Compound & Space group & System & measured & Functional & Volume [A^3/atom] \\
\hline
IrAlO$_4$ & I4$_1$md, No. 109 & under an applied pressure of 7.5 GPa & - & r2SCAN & 10 \\
GeTi$_4$S$_7$Se$_3$ & P3m1, No. 156 & - & - & r2SCAN+rVV10 & 20 \\
PdGaSn & R3m, No. 160 & - & - & PBEsol & 19 \\
chalcopyrite LiInTe$_2$ & - & - & - & r2SCAN & 33 \\
C$_2$H$_9$N$_{11}$O$_8$ & C2/c, No. 15 & under an applied pressure of 1 GPa & C2H9N11O8 (C2/c) at ambient pressure: volume 9.18 Å³/atom (100 K, diffraction) & rVV10 & 9 \\
MgHg$_2$Hf$_3$Ti$_3$Ag$_3$ & Cmm2, No. 35 & - & - & HSE06 & 19 \\
C$_6$H$_{12}$Cl$_2$HgN$_4$Te$_3$ & P$\bar{1}$, No. 2 & - & - & HSE06+D3 & 14 \\
K$_2$TiBr$_4$I$_2$ & C2/m, No. 12 & under an applied pressure of 1.5 GPa & - & SevenNet-l3i5 (machine-learned potential) & 32 \\
demicheleite-(I) (BiSI) & Pnma & - & volume 29.62 Å³/atom (diffraction) & r2SCAN+D3(BJ) & 31 \\
Y$_2$CuO$_4$ & I4/mmm, No. 139 & - & - & PBEsol & 12 \\
La$_6$UO$_{12}$ & R$\bar{3}$, No. 148 & - & volume 16.62 Å³/atom (diffraction) & PBEsol & 16 \\
PbH$_3$F & Pnma, No. 62 & - & - & r2SCAN+D3(BJ) & 15 \\
Ta5Fe & Cmmm & spins alternating (001) planes & - & PBEsol & 16 \\
FeGeAl & I4mm, No. 107 & - & - & PET-OMat-S (machine-learned potential) & 13 \\
PtTa$_2$S$_4$Se$_2$ & C2/m, No. 12 & under an applied pressure of 3 GPa & - & r2SCAN+D3(BJ) & 19 \\
ZrTi$_3$Pt$_4$In$_2$Sb$_2$ & C2, No. 5 & - & - & PBEsol & 20 \\